Calculated properties

corundum-type titanium(III) oxide, +0.5% uniaxial strain along [11-20] by PET-OMat-S (machine-learned potential) => volume per atom 10.6 Å3/atom [observed: unstrained Ti2O3 (R-3c): volume 10.44 Å³/atom (diffraction)]
Ba$_2$BiTaO$_6$ in Pmm2 by rev-vdW-DF2 => volume per atom 17.7 Å3/atom
TaRuSe$_4$ in P2$_1$/c by DFT-PBE => volume per atom 19.9 Å3/atom
calcite-type indium borate by WC => volume per atom 10.5 Å3/atom [observed: volume 10.36 Å³/atom (296 K, diffraction)]
Al$_2$MoO$_6$ in P-31m by PET-OMat-S (machine-learned potential) => volume per atom 9.5 Å3/atom
InBAsSb in Pmm2, at 4.5 GPa by DFT-r2SCAN => volume per atom 21.4 Å3/atom
Mg$_2$CuZnO$_4$ in P4/mmm by MACE-MPA-0 (machine-learned potential) => volume per atom 9.8 Å3/atom
MgZnO$_2$ in P3m1, -3.6% biaxial strain in the (0001) plane by PET-OMat-S (machine-learned potential) => volume per atom 11.7 Å3/atom
Ga3Al3P2As4 in P3m1 by PET-OMat-S (machine-learned potential) => volume per atom 22.7 Å3/atom
LuFeCrO$_4$ in R3m, +1.2% uniaxial strain along [0001] by DFT-PBE => volume per atom 12.3 Å3/atom
A15 vanadium-gallium by rSCAN => volume per atom 13.5 Å3/atom
SnBr$_2$ (tin(II) bromide) in P-3m1 by rev-vdW-DF2 => volume per atom 34.0 Å3/atom
GeSi$_3$O$_8$ in C2, +1.6% biaxial strain in the (001) plane by rigid-ion Morse (force field) => volume per atom 15.2 Å3/atom
TiGa$_2$ in P6/mmm by DFT-PBE => volume per atom 16.1 Å3/atom
La$_2$CoFeO$_6$ in P4/mmm by SevenNet-l3i5 (machine-learned potential) => volume per atom 11.9 Å3/atom
InGa$_2$As$_3$ in P3m1 by DFT-PBEsol => volume per atom 24.5 Å3/atom